{"compound": "Li2CoCl4", "space_group": "#65", "method": "DFT (PBE)", "volume [Å³ per atom]": 19}
{"compound": "InCrO3", "space_group": "#161", "system": "+1% biaxial strain in the (10-10) plane", "method": "DFT (PBE)", "largest spin moment on one atom [μB]": 2.425, "energy relative to the unstrained cell [meV/atom]": 1.515, "mean in-plane stress, positive in tension [GPa]": 2.585, "experiment": "InCrO3 (Pnma): ordered moment = 2.5 μB (for Cr, at 1.5 K, by neutron diffraction, on a polycrystal)"}
{"compound": "ordered Sn0.5Si0.5C", "space_group": "#160", "method": "SevenNet-0 (machine-learned potential)", "remark": "without LO-TO splitting", "highest zone-center phonon frequency [cm⁻¹]": 713}
{"compound": "YScTa2O8", "space_group": "#3", "method": "SevenNet-l3i5 (machine-learned potential)", "bulk modulus [GPa]": 144}
{"compound": "Ni2GeSi", "space_group": "Pmn21", "system": "-2.4% uniaxial strain along [001]", "method": "DFT (PBE)", "density of states within about 0.2 eV of the Fermi level [states/eV per atom]": 0.269, "energy relative to the unstrained cell [meV/atom]": 3.757, "uniaxial stress, positive in tension [GPa]": -3.512}
{"compound": "rhombohedral Bi2Se3", "space_group": "#166", "method": "r2SCAN+rVV10", "calculated band gap [eV]": 0.6, "experiment": "band gap = 0.22 eV (rhombohedral tetradymite, 10 K, luminescence)"}
{"compound": "ordered Cd0.5Zn0.5Se", "space_group": "#115", "method": "DFT (PBE)", "calculated band gap [eV]": 0.7, "experiment": "Cd0.5Zn0.5Se (alloy, F-43m): band gap = 2.1 eV (experimental value quoted from Adachi's 2009 compilation)"}
{"compound": "RuV3O8", "space_group": "#65", "system": "-0.5% uniaxial strain along [001]", "method": "DFT (PBE)", "remark": "doubtful", "volume [Å³ per atom]": 10}
{"compound": "ScGa2AlO6", "space_group": "#8", "system": "at 5 GPa", "method": "DFT (PBE)", "longest distance from Ga to its first shell of neighbours [Å]": 1.986, "change in volume [%]": -3.471}
{"compound": "TaZrTi2N4", "space_group": "#12", "method": "DFT (r2SCAN)", "density of states within about 0.2 eV of the Fermi level [states/eV per atom]": 0.401}
{"compound": "L12 PtNi3", "space_group": "#221", "method": "EAM (force field)", "bulk modulus [GPa]": 211}
{"compound": "YGa2BN4", "space_group": "#156", "method": "DFT (r2SCAN)", "calculated smallest direct gap [eV]": 2.090}
{"compound": "Al4GeSiS10", "space_group": "Pmn21", "system": "+0.8% biaxial strain in the (001) plane", "method": "HSE06@PBE", "calculated smallest direct gap [eV]": 3.041}
{"compound": "ordered CuIn0.5Al0.5O2", "space_group": "#12", "system": "+0.8% uniaxial strain along [010]", "method": "DFT-LDA", "mean electron effective mass [electron masses]": 0.53}
{"compound": "InGaAlAs3", "space_group": "#156", "method": "DFT (PBEsol)", "shear modulus (Hill average) [GPa]": 35.08, "Young's modulus (Hill average) [GPa]": 89.12, "elastic constant C11 [GPa]": 116.3, "elastic constant C12 [GPa]": 40.19, "elastic constant C13 [GPa]": 34.73}
{"compound": "W2ReO9", "space_group": "#65", "method": "DFT (PBE)", "volume [Å³ per atom]": 15}